First-principles data

tetragonal Mg3Ru2Ag [P4/mmm] | r2SCAN meta-GGA | direction-averaged ρλ 14.25 10⁻¹⁶ Ω m² | ρλ perpendicular to the c-axis 14.37 10⁻¹⁶ Ω m² | out-of-plane (c-axis) ρλ product 14.01 10⁻¹⁶ Ω m²
tetragonal Ag2ZnSiS4 [I-4] | r2SCAN+SOC | formation energy -0.63 eV/atom
tetragonal WRh2Cu [I4/mmm] | BEEF-vdW | average DOS within approximately ±0.2 eV of the Fermi level 0.482 states/eV per atom | mean Fermi speed 5.252 10⁵ m/s
rhombohedral ZnGa4As4S [R3m] | rVV10 | calculated bandgap 0.35 eV
Al2ZrO5 [Cmcm], -1% biaxial strain in the (001) plane | rigid-ion Morse (force field) | V/N 11.1 Å3/atom
rutile GeO2 [P42/mnm], +2% uniaxial strain along [001], other dimensions held | Hartree-Fock | calculated bandgap 13.08 eV; vs measured: unstrained GeO2 (rutile, P42/mnm): band gap = 4.68 eV
orthorhombic BaCa [Pmmn] | r2SCAN meta-GGA (remark: doubtful) | EPC constant λ 0.333 | mean free path l_e of conduction electrons at 300 K 4.632 nm
trigonal In5AlN3P3 [P3m1] | HSE06 hybrid DFT | V/N 19.3 Å3/atom
orthorhombic InAl4As4Sb [Imm2] | DFT-LDA | V/N 24.5 Å3/atom
trigonal LaMnSbO6 [P312] | r2SCAN+rVV10 | formation energy -2.49 eV/atom
trigonal Mg2Cd2S3Se [P3m1] | DFT (PBEsol) | electron band mass 0.17 m₀
monoclinic SrZnPtO4 [P2/m] | OFR2 | electron band mass 1.18 m₀
rhombohedral Ti2NbW3N6 [R3] | r2SCAN meta-GGA | V/N 10.0 Å3/atom
orthorhombic SiO2 [Ibam], -1.2% biaxial strain in the (010) plane | PET-OMat-S (machine-learned potential) | V/N 13.5 Å3/atom; vs measured: unstrained SiO2 (P3221): volume = 13.03 Å³/atom (diffraction)
tetragonal TlInSeCl6 [I-4], -2.4% uniaxial strain along [001], other dimensions held | HLE17 | calculated bandgap 2.14 eV
tetragonal GaB4P4Sb [I-4] | DSH | calculated bandgap 1.68 eV